Calculated properties

χ-WCo3, (10-10) biaxial strain, ε = -1.5% | BEEF-vdW | magnetic moment 0.23 μ_B/atom
ordered Mg0.25Cd0.5Hg0.25O in Cmmm, No. 65 | TASK (remark: doubtful) | directionally averaged hole effective mass (harmonic mean) 0.806 m_e
Ba3Sr2CaF6 in C2/m, No. 12 | AM05 (remark: doubtful: it includes the strain energy of another functional's geometry) | heat of formation -2.84 eV per atom
ZrPdAuAl in Imm2 | AM05 (remark: doubtful: it includes the strain energy of another functional's geometry) | excess enthalpy over a mechanical mixture of Fm-3m ZrAu2Al and Fm-3m ZrPd2Al -4.051 meV/atom
KBa2InBr6 in R3 | DFT-r2SCAN | heat of formation -2.12 eV per atom
Sr2TiAlO6 in Fm-3m, No. 225 | TM | mean atomic volume 11.5 Å³ per atom
Pb2Ge2S3Se in R-3m | HISS+SOC | theoretical band gap Eg 0.34 eV
Hf3Au6Zn2Ga in Immm, No. 71 | HSEsol | theoretical band gap Eg 0.00 eV
TaSi in Pnma | r2SCAN-L | heat of formation -0.32 eV per atom
Al4N2PSb in Pm, No. 6, uniaxial strain ε = +1% along [001] | HSE12 | mean density of states in a window of roughly ±0.2 eV centred on EF 0.092 states/eV per atom
ordered Ca2AsCl0.5Br0.5 in P2/m, No. 10 | DFT-PBEsol (remark: doubtful) | static dielectric constant κ 15.8
Y2LaSi6 in P6/mmm, No. 191, at the lattice parameters of Ca2LaSi6 | AM05+SOC | theoretical band gap Eg 0.00 eV
NaYRuH6 in F-43m, No. 216, (111) biaxial strain, ε = -2.4% | DFT-PBEsol | strain energy 5.312 meV/atom | average in-plane stress (tensile positive) -3.976 GPa
NiAs-type TiSe in P63/mmc, +1% biaxial strain in the (11-20) plane | DFT-PBEsol | mean atomic volume 16.7 Å³ per atom; vs lab value: unstrained TiSe (P63/mmc): volume 17.06 Å³/atom (diffraction)
alpha-diarsenic tritelluride in C2/m, No. 12, uniaxial strain ε = -4.5% along [001] | r2SCAN+D3(BJ)+SOC | strain energy 6.924 meV/atom | tension-positive uniaxial stress -1.671 GPa
RbBeP in P-6m2, No. 187 | DFT-HSE06 (remark: without LO-TO splitting) | highest phonon wavenumber at q = 0 (without LO–TO splitting) 601 1/cm